First-principles data

[MACE-MPA-0+D3(BJ) (machine-learned potential)] MgZn5O6 in Cm (remark: without LO-TO splitting): highest optical phonon frequency at Γ = 561 cm^-1
[revPBE] Tl3NbSe4 in I-43m, on the lattice of Tl3VSe4: calculated smallest valence-to-conduction band gap at the same k-point = 2.088 eV
[r2SCAN] GeBi2Te4, nanosheet, in-plane εxx = εyy = +6%: calculated E_gap = 0.00 eV
[PET-OMat-S (machine-learned potential)] lithium nickelate (LiNiO2) in P-4m2 (remark: without LO-TO splitting): highest optical phonon frequency at Γ = 653 cm^-1; vs experiment: LiNiO2 (R-3m): highest zone-centre phonon = 545 cm⁻¹ (powder, Raman scattering)